cubic Cs₃Sb, -1.2% uniaxial strain along [110] by HSE06@PBE → calculated minimum vertical band gap 1.796 eV; vs experimental value: unstrained Cs3Sb (alloy, Fd-3m): band gap = 1.6 eV (300 K)
rock-salt ZrN in No. 225 by WC → elastic modulus C44 126.5 GPa, ν (Hill average) 0.245, longitudinal wave velocity of the polycrystalline aggregate 8.120 km/s, transverse elastic wave velocity in the polycrystal 4.718 km/s, θD^el 682.7 K; vs experimental value: C44 = 138 GPa (rock salt), Poisson's ratio = 0.25, Debye temperature = 515 K (B1, calorimetric, computed per mole of metal atoms, not per mole of all atoms, low-temperature specific heat)
LuRu₃B₂ in No. 191, +1.5% biaxial strain in the (0001) plane by DFT-r2SCAN → out-of-plane strain normal to (0001) -0.961 %
TaWCo₆ in No. 187, -1.2% biaxial strain in the (11-20) plane by MACE-MPA-0 (machine-learned potential) → strain-induced change in total energy 4.843 meV/atom, average of the two in-plane principal stresses (tension taken as positive) -5.444 GPa
SnGe3 in R3m, +2% biaxial strain in the (11-20) plane by GFN1-xTB (tight binding) → strain-induced change in total energy 7.204 meV/atom, average of the two in-plane principal stresses (tension taken as positive) 2.110 GPa
Hf2Zr3N5 in R-3m, +0.5% uniaxial strain along [010] by PET-OMAD-S (machine-learned potential) → strain-induced change in total energy 0.287 meV/atom, uniaxial stress (+ tensile, − compressive) 1.577 GPa
β-GaS by PBE+D3(BJ) → volume 21.5 Å3/atom; vs experimental value: volume = 21.57 Å³/atom (diffraction)
Ba₆GeN₂Te in No. 187, -0.5% biaxial strain in the (0001) plane by HSE06@PBE (remark: doubtful: the step to a band edge, which was taken from another method's bands, may not hold here) → calculated band gap 0.63 eV